Simulation summary

- Al4Te2SeS (space group P3m1), at 8 GPa: r2SCAN+D4 (remark: without LO-TO splitting) top zone-centre optical mode 509 cm⁻¹
- HfCoNiSi2 (space group I-4m2): SevenNet-0 (machine-learned potential) formation energy -0.79 eV per atom
- WSe₂, free-standing 2D crystal, with the lattice vectors of WS₂: HSE03 calculated band gap 1.82 eV
- antiperovskite La3InN (space group Pm-3m), -2% biaxial strain in the (001) plane: r2SCAN meta-GGA volumetric mass density 6.875 g cm⁻³, mean nearest-neighbor separation 2.742 angstrom, minimum first-shell coordination distance d_min of In 3.561 angstrom, longest In bond length in the first coordination shell 3.618 angstrom, strain perpendicular to the (001) plane 1.155 %; vs expt.: unstrained La3InN (cubic, Pm-3m): density 6.821 g/cm³ (calculated from X-ray lattice parameter)
- In₅AlN₆ (space group P3m1), +0.75% isotropic strain within the (0001) plane: GFN1-xTB (tight binding) ΔE vs. the undeformed cell 0.776 meV per atom, average of the two in-plane principal stresses (tension taken as positive) 0.985 GPa
- RuCo₃Si₈ (space group C2/m), at a pressure of 4.5 GPa: revTPSS mean atomic volume 12.7 Å3/atom
- LiPbTiH₆ (space group F-43m): r2SCAN meta-GGA (remark: doubtful) spin polarization P close to the Fermi level 76.06 %
- GaAl4Sb5 (space group R3m), +0.75% biaxial strain in the (0001) plane: DFT-LDA mean atomic volume 28.6 Å3/atom
- TaW6 (space group Fmmm): DFT (PBEsol) mean atomic volume 16.0 Å3/atom
- CoNiCuAl₃ (space group Cmcm): r2SCAN meta-GGA unit-cell edge length a 4.134 angstrom, b 8.449 angstrom, c 8.364 angstrom, volumetric mass density 5.959 g cm⁻³, mean nearest-neighbor separation 2.434 angstrom
- ZrTiSiGe (space group Pmm2): DFT (PBEsol) density of electronic states g(E) within roughly 0.2 eV on either side of the Fermi level 0.523 states/eV per atom
- ZnGeN₂ (space group P3m1), +1.5% isotropic strain within the (0001) plane: HSE06 hybrid DFT calculated direct gap Eg,dir 0.370 eV; vs expt.: unstrained ZnGeN2 (Pna21): band gap 3.3 eV (approximate value)
- SnZnS₂ (space group P-6m2), at a pressure of 1.5 GPa: rev-vdW-DF2 volumetric change -6.341 %
- GeSi₅N₈ (space group R-3m), -1% isotropic strain within the (0001) plane: DFT-LDA calculated band gap 2.46 eV
- YSc₂In₂N₅ (space group R3m), under uniaxial strain of +1.5% in the [11-20] direction, other dimensions fixed: DFT (PBE) (remark: doubtful) electron effective mass 0.56 m_0
- Li₆SiMoO₈ (space group Pm): DFT (PBE) (remark: doubtful) directionally averaged hole effective mass (harmonic mean) 6.088 m_0
- K₃SbTe₄ (space group R3c), uniaxially strained by -0.8% along [11-20]: MACE-MPA-0 (machine-learned potential) (remark: doubtful) ΔE vs. the undeformed cell 0.061 meV per atom, stress along the uniaxial loading direction (positive for tension) -0.050 GPa
- Ga2AlNP2 (space group P3m1): DFT (PBEsol) formation energy -0.30 eV per atom
- AgAlTe₂ (space group Pm): PET-MAD-S 1.6 (machine-learned potential) formation energy -0.07 eV per atom
- ScH₂F (space group P4/mmm), with the lattice vectors of InH₂F: PET-MAD-S 1.6 (machine-learned potential) modulus of rigidity (Hill average) 20.56 GPa, Young's modulus (Voigt–Reuss–Hill average) 54.88 GPa, elastic stiffness c11 141.2 GPa, elastic stiffness c12 5.99 GPa, elastic stiffness c13 4.68 GPa, elastic stiffness c33 188.7 GPa
- K₂LiFeH₆ (space group P4/mmm): AM05 net magnetization 0.19 μB per atom
- TiVO4 (space group Cmmm), -1.2% biaxial strain in the (100) plane: DFT (PBEsol) density of electronic states g(E) within roughly 0.2 eV on either side of the Fermi level 0.446 states/eV per atom, spin polarization P close to the Fermi level 95.09 %, max. atomic spin moment ms 0.909 μ_B, ΔE vs. the undeformed cell 5.939 meV per atom, average of the two in-plane principal stresses (tension taken as positive) -7.686 GPa
- Ti₃MoCN₃ (space group Amm2), -2% isotropic strain within the (001) plane: DFT (PBEsol) unit-cell edge length a 2.935 angstrom, b 5.878 angstrom, c 8.616 angstrom, volumetric mass density 6.560 g cm⁻³, mean nearest-neighbor separation 2.053 angstrom, minimum first-shell coordination distance d_min of Mo 2.072 angstrom
- wurtzite AlAs (space group P63mc): GFN1-xTB (tight binding) K0 67 GPa; vs expt.: AlAs (zincblende, F-43m): bulk modulus 74 GPa
- Hf2Ti3C5 (space group R-3m), +1% biaxial strain in the (0001) plane: DFT (PBE) density of electronic states g(E) within roughly 0.2 eV on either side of the Fermi level 0.160 states/eV per atom, ΔE vs. the undeformed cell 3.541 meV per atom, average of the two in-plane principal stresses (tension taken as positive) 5.024 GPa
- L12 ScAl₃ (space group Pm-3m): DFT (PBE) unit-cell edge length a 4.106 angstrom, volumetric mass density 3.019 g cm⁻³, mean nearest-neighbor separation 2.904 angstrom; vs expt.: a = 4.103 Å (L12 ordered cubic, 300 K), density 3.032 g/cm³ (X-ray density)
- In₂GaAs₃ (space group Imm2), with the lattice vectors of In₂GaP₃: DFT (PBEsol) (remark: without LO-TO splitting) top zone-centre optical mode 293 cm⁻¹
- Hf₂N (space group P4₂/mnm), +2.4% isotropic strain within the (110) plane: r2SCAN meta-GGA density of electronic states g(E) within roughly 0.2 eV on either side of the Fermi level 0.405 states/eV per atom
- PbSi₃C₂Ge₂ (space group Cmm2), uniaxially strained by -3% along [001]: WC density of electronic states g(E) within roughly 0.2 eV on either side of the Fermi level 0.273 states/eV per atom
- Ti4C3N (space group Pm-3m), +1.5% uniaxial strain along [001]: DFT (PBEsol) (remark: without LO-TO splitting) top zone-centre optical mode 610 cm⁻¹
- fcc Be: PET-OMAD-S (machine-learned potential) K0 134 GPa; vs expt.: Be (hcp, P63/mmc): bulk modulus 110 GPa
- TiCu (space group P-6m2), -0.8% isotropic strain within the (0001) plane: DFT (PBEsol) strain perpendicular to the (0001) plane 0.504 %